Computed values

formula & symmetry & system & measured & functional & remark & result \\
\hline
γ-InSe & R3m & sheet, 1 layer & bulk InSe (rhombohedral, R3m): smallest direct gap 1.35 eV & HSE06@PBE & - & calculated direct gap Eg,dir 2.364 eV \\
monoclinic CaBe₂AsP & C2/m & - & - & HSE06@PBE & - & calculated band-gap energy 1.33 eV \\
orthorhombic CoCuAl₂ & Cmmm & Ni substitutional on Cu (next to 6 Al and 4 Co), 1/9 substitution & - & PET-OMat-S (machine-learned potential) & - & substitution energy E_sub -0.69 eV \\
trigonal Zn₁₅InS₁₆ & P3m1 & - & - & GGA-PBE & doubtful: the moment doesn't fit the electron count, so bands are partly filled on this k-mesh & max. atomic spin moment ms 0.173 Bohr magnetons \\
orthorhombic V₅B₂Si & Fmmm & - & - & r²SCAN & - & a-axis lattice constant 8.142 angstrom; lattice parameter b 8.144 angstrom; unit-cell edge length c 10.71 angstrom \\
TiTaN2 & P-3m1 & neutral Ti-on-Ta antisite, 36-atom cell, from the pure elements & - & MACE-MPA-0 (machine-learned potential) & - & energy of formation -1.11 eV \\
trigonal InGaSe₂ & P3m1 & sheet, 4 layers thick & - & HSE & - & calculated direct gap Eg,dir 1.379 eV \\
orthorhombic Tl₂ClI & Amm2 & sheet, 2 layers thick & - & LDA & doubtful & conduction band minimum below the vacuum level 3.56 eV \\
Li4Al3GaO8 & P1 & - & - & r²SCAN+rVV10 & doubtful: it includes the strain energy of another functional's geometry & ΔEf -2.85 eV per atom \\
tetragonal ThBi₂ & P4/nmm & - & - & GGA-PBEsol & doubtful & DOS near EF (about ±0.2 eV) 0.414 states/eV per atom \\
trigonal GaAlSbBi & P3m1 & Pb substitutional on Ga, 1 in every 9, with +0.75% equibiaxial strain parallel to (0001) in the ordered crystal's frame & - & GGA-PBE & - & a-axis lattice constant 4.494 angstrom; unit-cell edge length c 7.386 angstrom; mean distance between the dopant and its 4 nearest neighbours 2.998 angstrom; per-atom volume change ΔV/V0 0.673 % \\
NbFeSb & F-43m & - & a = 5.949 Å (polycrystal, 95.1% dense, X-ray diffraction) & r²SCAN & - & a-axis lattice constant 5.925 angstrom; theoretical density 8.640 g/cm^3; average nearest-neighbour interatomic distance 2.565 angstrom; separation of the closest pair of atoms 2.565 angstrom \\
MoRu & P-6m2 & W substituting for Mo, 1 in 18 & - & r²SCAN & - & substitution energy E_sub 0.07 eV \\
zinc-blende AlP & F-43m & - & - & vdW-DF-C09 & - & atomic volume 20.9 Å³/atom \\
monoclinic Ti₂TaNbV₂N₆ & C2 & - & - & r²SCAN & - & ΔEf -1.43 eV per atom \\
WTe₂ & - & I substitutional on Te in a sheet, 1/24 substitution & - & SevenNet-l3i5 (machine-learned potential) & - & substitution energy E_sub 0.05 eV \\
3R-CaSi2 & R-3m & Ge substituting for Si, under -1.2% of biaxial strain in the (0001) plane, 1 in 32 & - & LDA & doubtful: it includes the strain energy of another functional's geometry & substitution energy E_sub -0.11 eV \\
rhombohedral Pb₂SSe & R-3m & neutral Pb-site vacancy, vs. pure elements, 28 atoms/cell & - & GGA-PBEsol & - & energy of formation 2.26 eV \\
rhombohedral SnSb₂Te₄ & R-3m & - & - & rev-vdW-DF2 & doubtful: the gap is so narrow that the bands may be crossed or inverted & calculated band-gap energy 0.06 eV \\
rhombohedral Si₂CGe & R3m & - & - & GGA-PBEsol & - & DOS near EF (about ±0.2 eV) 0.185 states/eV per atom \\
monoclinic WMoSe₂Te₂ & Pm & - & - & PBE+D3(BJ) & - & hole conductivity effective mass (directional harmonic mean) 1.180 m_e \\
trigonal MgZnO₂ & P3m1 & neutral O-site vacancy (next to 1 Mg and 3 Zn), 36-atom supercell at +1.5% equibiaxial strain parallel to (0001), pure elements as reservoirs & - & GGA-PBEsol & doubtful: it includes the strain energy of another functional's geometry & energy of formation 4.38 eV \\
hexagonal TaMoCo₆ & P-6m2 & Ni substitutional on Co (site 2 of 2), 1/18 substitution & - & GGA-PBEsol & - & DOS near EF (about ±0.4 eV) 0.935 states/eV per atom; spin polarization near the Fermi level -1.82 %; max. atomic spin moment ms 0.135 Bohr magnetons \\
wurtzite SiC & - & (10-10) face, hydrogen-terminated film, 8.0 Å thick & - & HSE06@PBE & - & ionisation energy 5.61 eV \\
ScInN2 & Pmmn & neutral N vacancy (next to 4 In and 2 Sc), 32-atom cell & - & LDA & doubtful & total spin magnetic moment of the cell 0.000 Bohr magnetons; max. atomic spin moment ms 0.000 Bohr magnetons \\
HfSnTe4 & P2/m & - & - & HSE & - & calculated band-gap energy 0.00 eV \\
monoclinic Mo₂SeS₃ & Cm & sheet, 2 layers thick & - & LDA & doubtful & conduction band minimum below the vacuum level 4.04 eV \\
trigonal CaCd₂As₂ & P-3m1 & (11-20) face, 4.4 Å slab & - & WC & doubtful: it includes the strain energy of another functional's geometry & surface energy σ 0.73 J m⁻² \\
Ni2AuIn3 & Cmmm & - & - & revPBE & doubtful: the average over energy may be far from the value at the Fermi level itself, and can even change the other way & DOS near EF (about ±0.4 eV) 0.482 states/eV per atom \\
monoclinic RbGeCl₃ & P2₁/m & (100) face, 16.4 Å slab & - & SCAN & doubtful: it includes the strain energy of another functional's geometry & surface energy σ 0.14 J m⁻² \\
orthorhombic Na₅LiC₆ & Imm2 & (010) face, 12.1 Å slab & - & LDA & - & ionisation energy 4.93 eV \\
TaSi2C3 & P3m1 & Sc substituting for Ta (site 2 of 2), 1 in 8 & - & GGA-PBEsol & - & DOS near EF (about ±0.4 eV) 0.176 states/eV per atom \\